DFT results

eta-TiNi3 by rev-vdW-DF2 -> isotropic shear modulus 102 GPa, isotropic Young's modulus 261 GPa, isotropic Poisson's ratio 0.285, elastic constant C11 349 GPa, elastic constant C12 138 GPa, elastic constant C13 117 GPa
CeRu4Sb12 [Im-3] by revPBE (remark: in its own antiferromagnetic order) -> net magnetic moment 0.0 μB per atom
nickelphosphide (Ni3P) by r²SCAN+rVV10 -> volume 11 Å³ per atom [measured: volume = 10.98 Å³/atom (diffraction)]
Heusler Ru2MnSi [Fm-3m] by DFT-PBEsol -> formation energy -0.5 eV per atom
CuNb3O8 [P21/c], on the r2SCAN structure by B3LYP -> calculated least direct gap 2.22 eV [measured: smallest direct gap = 1.45 eV (powder, optical absorption edge)]
beryllonite (NaBePO4) [P21/c] by r²SCAN0 -> volume 10 Å³ per atom [measured: volume = 10.74 Å³/atom (diffraction)]
pyrite-type NiS2 [Pa-3], r2SCAN-optimized structure by B3LYP -> calculated band gap 2.2 eV [measured: band gap = 0.5 eV (cubic pyrite, optical spectroscopy)]
Ag2In2GeSe6 [Cc] by BLYP -> lattice constant a 13.411 Å, lattice constant b 7.892 Å, lattice constant c 13.403 Å, cell angle β 108.97 degrees [measured: a = 12.692, b = 7.492, c = 12.644 Å (on the paper's own axes)]
zincblende AlAs by vdW-DF3-opt2 -> bulk modulus 69 GPa [measured: bulk modulus = 74 GPa (X-ray diffraction in a diamond anvil cell)]
B20 CoSi [P213] by revTPSS -> net magnetic moment 0.0 μB per atom
potassium vanadium oxide KVO3 [Pbcm] by RPBE (remark: of the electrons alone, at long wavelengths) -> refractive index 1.71, birefringence 0.160 [measured: refractive index = 1.72 (at 589 nm, least principal value), size of the birefringence = 0.142]
body-centered orthorhombic BeH2 by MS2 -> calculated band gap 6.0 eV
Hg3AsS4Br [P63mc] by r²SCAN0 -> formation energy -0.3 eV per atom
Ba2ZnSi2O7 [C2/c] by RPBE -> calculated band gap 4.1 eV
cadmium thiogallate (CdGa2S4) by DFT-HSE06 -> calculated least direct gap 3.27 eV [measured: smallest direct gap = 3.44 eV (direct, optical absorption)]
Na2CdGe2S6 [Cc] by DFT-r2SCAN -> volume 24 Å³ per atom [measured: volume = 23.93 Å³/atom (293 K, diffraction)]